First-principles data

monoclinic In5AlP5As (space group Pm, monoclinic), neutral In vacancy (site 1 of 5), simulation box of 24 atoms
functional: HLE17
calculated widest gap near the Fermi level: 0.250 eV
calculated gap between filled and empty levels: 0.000 eV

tetragonal WTi3C4 (space group I4/mmm, tetragonal), (100) slab, slab thickness = 4.3 Å
functional: HSE06
work function: 3.5 eV

orthorhombic IrCuIn4 (space group Fmmm, orthorhombic), Ni substitutional on Cu, 1/4 substitution
functional: PBEsol
lattice constant a: 9.231 Å
lattice constant b: 9.178 Å
lattice constant c: 11.06 Å
mean distance from the doped site to its 10 nearest neighbours: 2.783 Å
change in volume per atom: -0.619 %

RbHS (space group R3m), (11-20) surface, 7.7 Å film
functional: HSE06
surface energy: 0.2 J/m²

monoclinic ScVP2O8 (space group C2/m, monoclinic), neutral O vacancy (site 2 of 3), simulation box of 36 atoms
functional: HSE06
calculated widest gap near the Fermi level: 3.039 eV
calculated gap between filled and empty levels: 3.039 eV
net spin moment of the cell: 6 μB
largest spin moment on one atom: 1.638 μB

trigonal ScNb2B6 (space group P-31m, trigonal), neutral B vacancy, pure-element reservoirs, 54-atom supercell
functional: PET-MAD-S 1.6 (machine-learned potential)
defect formation energy: 1.7 eV

triclinic In2AlBSb4 (space group P1, triclinic), neutral In-on-Al antisite defect, pure-element reservoirs, 32-atom supercell
functional: SevenNet-l3i5 (machine-learned potential)
defect formation energy: 0.1 eV

tetragonal Ag5Al (space group P4/mmm, tetragonal), neutral Ag vacancy (site 2 of 3), simulation box of 24 atoms
functional: PBEsol
density of states within about 0.4 eV of the Fermi level: 0.298 states/eV per atom

Cd2HgS3 (space group P63mc), neutral S-on-Hg antisite, 36-atom cell
functional: r2SCAN
mean outward shift of the defect site's first shell of neighbours: -0.055 Å
largest shift of a host atom: 1.254 Å

rhombohedral Al6Ge5 (space group R-3c, rhombohedral), Pd substitutional on Ge (4-fold site), 1/20 substitution
functional: r2SCAN
lattice constant a: 11.50 Å
lattice constant c: 11.49 Å
mean distance from the doped site to its 4 nearest neighbours: 2.491 Å
change in volume per atom: -0.747 %

rhombohedral AcTlSe2 (space group R-3m, rhombohedral), (11-20) slab, slab thickness = 4.5 Å
functional: PBEsol
ionization potential: 4.6 eV

tetragonal SrMg4 (space group I4/m, tetragonal)
functional: vdW-DF3-opt2
remark: doubtful: it includes the strain energy of another functional's geometry
energy of formation: 0.0 eV per atom

orthorhombic sodium tantalum oxide (space group Cmcm, orthorhombic), neutral O vacancy (site 3 of 3), simulation box of 40 atoms
functional: SCAN+rVV10
remark: doubtful: the moment doesn't fit the electron count, so bands are partly filled on this k-mesh
calculated widest gap near the Fermi level: 2.567 eV
calculated gap between filled and empty levels: 0.000 eV
lab value: undoped NaTaO3 (perovskite, Pnma): band gap = 4.0 eV (powder, diffuse reflectance)

InAt3 (space group C2/m)
functional: MS-B86bl
mean electron mass: 0.18 electron masses

magnesia, Ca substitutional on Mg, 1/27 substitution
functional: MS-PBEl
calculated widest gap near the Fermi level: 4.993 eV
calculated gap between filled and empty levels: 4.993 eV
lab value: undoped MgO (Fm-3m): band gap = 7.7 eV (approximate)

cubic caesium borohydride (space group F-43m, cubic), (001) slab, slab thickness = 14.4 Å
functional: GW (G0W0@r2SCAN)
remark: doubtful
calculated smallest direct gap: 8.890 eV

tetragonal cadmium diarsenide (space group I4122, tetragonal), Ir substitutional on Cd, 1/8 substitution
functional: MACE-MPA-0 (machine-learned potential)
substitution energy: 1.1 eV

tetragonal Al4CN2O (space group I-42m, tetragonal), neutral O vacancy, simulation box of 40 atoms
functional: r2SCAN
mean outward shift of the defect site's first shell of neighbours: -0.007 Å
largest shift of a host atom: 0.031 Å

tetragonal Ti2Co2Cu (space group P4/mbm, tetragonal), (101) slab, slab thickness = 10.5 Å
functional: vdW-DF-cx
density of states within about 0.2 eV of the Fermi level: 0.757 states/eV per atom

cubic Y2ZnIn (space group Fm-3m, cubic), (110) slab, slab thickness = 12.8 Å
functional: HSE06
remark: doubtful: it includes the strain energy of another functional's geometry
surface energy: 1.1 J/m²

V3PdCu (space group I4mm), neutral Cu-on-Pd antisite, 25-atom cell
functional: HSE06
density of states within about 0.4 eV of the Fermi level: 0.595 states/eV per atom

hexagonal TiCuAl (space group P-6m2, hexagonal), (11-20) slab, slab thickness = 4.2 Å
functional: PBEsol
work function: 4.4 eV

ZrCuGa (space group Pnma)
functional: PET-OMat-S (machine-learned potential)
volume: 17 Å³ per atom

Ti3InN (space group C2/m)
functional: r2SCAN-L
remark: doubtful: it includes the strain energy of another functional's geometry
energy of formation: -0.9 eV per atom